{"compound": "Hf6FeNi", "space_group": "I4/mmm", "method": "DFT (PBEsol)", "volume [Å³ per atom]": 18.2}
{"compound": "TiAl3", "space_group": "I4/mmm", "system": "Nb substituting for Ti (site 2 of 2), 12.5% Nb", "method": "DFT (PBEsol)", "density of states within about 0.4 eV of the Fermi level [states/eV per atom]": 0.362}
{"compound": "orthorhombic Ba₂CdAsBi", "space_group": "Cmc2₁, #36", "system": "(100) face, 7.1 Å thin film", "method": "TASK", "ionization potential [eV]": 3.18}
{"compound": "RbMgCrBr₆", "system": "(11-20) surface slab, ~10 Å thick, outermost Br replaced by I", "method": "DFT (PBEsol)", "largest spin moment on one atom [μB]": 2.860}
{"compound": "hcp aluminum", "space_group": "P6₃/mmc, #194", "system": "(10-11) face, 15.3 Å thin film", "experiment": "Al (Fm-3m): work function = 4.2 eV (average value)", "method": "DFT (PBEsol)", "work function [eV]": 4.23}
{"compound": "Ti2MoAu", "space_group": "P4/mmm", "system": "neutral Au vacancy, 32-atom cell", "method": "r2SCAN meta-GGA", "mean outward shift of the defect site's first shell of neighbours [Å]": -0.031, "largest shift of a host atom [Å]": 0.055}
{"compound": "orthorhombic iridium monosilicide", "system": "(010) face, 9.7 Å thin film", "experiment": "IrSi (Pnma): work function = 5.08 eV (photoemission in UHV)", "method": "HSE06 hybrid DFT", "work function [eV]": 4.91}
{"compound": "MoNi5", "space_group": "P-62m", "method": "r²SCAN+rVV10", "volume [Å³ per atom]": 11.1}
{"compound": "trigonal Co₂AlSi₂", "space_group": "P-3m1, #164", "system": "In_Si, site fraction 1/18", "method": "DFT (PBEsol)", "substitution energy [eV]": 1.91}
{"compound": "monoclinic Ti₈C₃N₂", "space_group": "C2/m, #12", "system": "(110) face, 10.2 Å thin film", "method": "DFT-LDA", "work function [eV]": 3.20}
{"compound": "tetragonal Ca₂Mg₃Y", "space_group": "P4/mmm, #123", "system": "Cd_Mg (14-fold site), site fraction 1/12", "method": "r²SCAN+SOC", "substitution energy [eV]": -0.60}
{"compound": "monoclinic CdHg₂S₃", "space_group": "Cm, #8", "system": "Hg_Cd×, 30-atom cell, μi = μi(pure element)", "method": "r2SCAN meta-GGA", "remark": "doubtful: it includes the strain energy of another functional's geometry", "formation energy [eV]": 1.21}